formula, space group, system, expt., theory, remark, result
Sn2HfZrO6, P4/mmm, -, -, LAK, -, atomic volume 14.4 Å³ per atom
CdSnTe2, Cmmm, [010]–[001] shear strain: +1.5%, -, SevenNet-l3i5 (machine-learned potential), -, E(ε) − E(0) 0.300 meV atom⁻¹; shearing stress 0.209 GPa
TaMo7, C2/m, at 8 GPa, -, GGA-PBE, -, density of states within about 0.2 eV of the Fermi energy 0.549 states/eV per atom
YN, Fm-3m, fixed ScN cell, -, GGA-PBE, -, K0 397 GPa
SiSe2, Ibam, -1.2% uniaxial strain along [001], -, PBE+D3(BJ), -, average electron effective mass 0.57 m_e
Sn3PO4F3, R3, (0001) in-plane biaxial strain of +1%, -, LDA, doubtful, average electron effective mass 0.91 m_e
SnGeO4, Cmmm, -3% biaxial strain in the (010) plane, -, WC, -, hole effective mass (harmonic mean over directions) 1.403 m_e
InGa2As3, I-4m2, "(001) in-plane biaxial strain of +2.4%, no out-of-plane cell relaxation", -, GFN1-xTB (tight binding), without LO-TO splitting, highest-frequency Γ mode without LO–TO splitting 219 cm-1
Co3Ni2Si10, C2/m, -, -, r²SCAN, -, formation energy -0.43 eV/atom
MoN, P6_3/mmc, -, MoN (P63mc): volume = 10.01 Å³/atom (diffraction), GGA-PBE, -, atomic volume 10.1 Å³ per atom
body-centered cubic Au, -, -, -, GGA-PBE, -, Fermi-surface average of vF 13.99 10⁵ m/s; elastic modulus C11 136.4 GPa; elastic modulus C12 146.6 GPa; elastic modulus C44 60.20 GPa
Fe2Co3PtNi2, Pmmm, -, -, AM05, -, net spin moment 1.48 Bohr magnetons per atom